ZrMoSi2 in Pmmm; PET-OMAD-S (machine-learned potential) (remark: without LO-TO splitting); highest zone-center phonon: 431 cm-1
Ga4TeSe2S in P3m1; PBE+D3(BJ) (remark: without LO-TO splitting); highest zone-center phonon: 317 cm-1
In1 P1 S4 in No. 82, +1% biaxial strain in the (001) plane; PBE (remark: without LO-TO splitting); highest zone-center phonon: 525 cm-1
ordered In₀.₂Ga₀.₄Al₀.₄P in No. 160; PET-MAD-S 1.6 (machine-learned potential) (remark: without LO-TO splitting); highest zone-center phonon: 470 cm-1
magnesium aluminate in No. 74, +1.2% biaxial strain in the (010) plane; rigid-ion Morse (force field) (remark: without LO-TO splitting); highest zone-center phonon: 860 cm-1 [lab value: unstrained MgAl2O4 (cubic spinel, Fd-3m): highest zone-centre phonon 782 cm⁻¹ (single crystal, Raman spectroscopy)]
K1 O8 Sb1 V2 in No. 148; PBE (remark: without LO-TO splitting); highest zone-center phonon: 1002 cm-1
tungsten disulfide in No. 194, +1% biaxial strain in the (0001) plane; PET-OMat-S+D3(BJ) (machine-learned potential) (remark: without LO-TO splitting); highest zone-center phonon: 432 cm-1 [lab value: unstrained WS2 (P63/mmc): highest zone-centre phonon 438.3 cm⁻¹ (powder, 300 K, infrared reflectance)]
C2 In2 K1 Tl1 in No. 187; PET-MAD-S 1.6 (machine-learned potential) (remark: without LO-TO splitting); highest zone-center phonon: 505 cm-1